Calculated properties

Crystal; Symmetry; Case; lab value; Functional; Remark; Highest-frequency Γ mode without LO–TO splitting [cm⁻¹]
monoclinic Gd₃RbK₂S₆; C2/m; -; -; SevenNet-l3i5 (machine-learned potential); without LO-TO splitting; 257
Cd3STe2; Imm2; -3% biaxial strain in the (001) plane; -; PBEsol; without LO-TO splitting; 268
tetragonal Rb₄SSe; P4/mmm; +1% (001) biaxial strain, out-of-plane dimension fixed; -; GAM; without LO-TO splitting; 145
orthorhombic Sr₃BrCl₅; Amm2; -; -; r2SCAN; without LO-TO splitting; 217
TiNb2RuN4; Pmm2; -; -; PBEsol; without LO-TO splitting; 726
hexagonal zirconium(III) nitride; P6̄2m; -; -; r2SCAN; without LO-TO splitting; 686
1T-palladium ditelluride; -; uniaxial strain ∥ [0001]: -2.25%, transverse dimensions constant; -; r2SCAN; without LO-TO splitting; 181
hcp Ru; P63/mmc; +1% uniaxial strain along [1-100]; -; HSE06; without LO-TO splitting; 260
trigonal CsHgInBr₆; P312; -; -; PET-MAD-S 1.6 (machine-learned potential); without LO-TO splitting; 180
rhombohedral Au₂SnSb; R3̄m; (112̄0) biaxial strain, ε = -1.5%; -; HSE06; without LO-TO splitting; 132
LiAlSe2; P-4m2; -; -; PBEsol; without LO-TO splitting; 427
trigonal Cs₂PdF₆; P3̄m1; at a pressure of 5 GPa; -; PBEsol; without LO-TO splitting; 592
Ca2BiBr; R-3m; +2% uniaxial strain along [0001]; -; PET-OMat-S (machine-learned potential); without LO-TO splitting; 175
monoclinic Ti₂TaVC₄; P2/m; -; -; PBEsol; without LO-TO splitting; 782
monoclinic InAlSe₂Te; Cm; -; -; HSE06+D3(BJ); without LO-TO splitting; 334
orthorhombic Cu₂POF₅; Imm2; -; -; SevenNet-0 (machine-learned potential); without LO-TO splitting; 813
L12 Ni₃Ge; -; uniaxial strain ε = +0.8% along [111]; -; PBEsol; without LO-TO splitting; 299
cubic KBaTi₂O₆; Fm3̄m; -; -; PBEsol; without LO-TO splitting; 751
monoclinic Mg₆S₅; C2/m; -; -; r2SCAN; without LO-TO splitting; 359
rhombohedral Cd₂Zn₃S₂Te₃; R3m; -; -; r2SCAN; without LO-TO splitting; 312
CaBiSe3; C2/m; on the lattice of BaBiSe3; -; PBEsol; without LO-TO splitting; 203
GaPO4; C2221; -; -; r2SCAN; without LO-TO splitting; 1172
tetragonal CaAu₂P₄; I4/mmm; -; -; PBEsol; without LO-TO splitting; 445
zinc-blende lithium fluoride; F4̄3m; -; LiF (Fm-3m): highest zone-centre phonon = 305.2 cm⁻¹; PBEsol; without LO-TO splitting; 435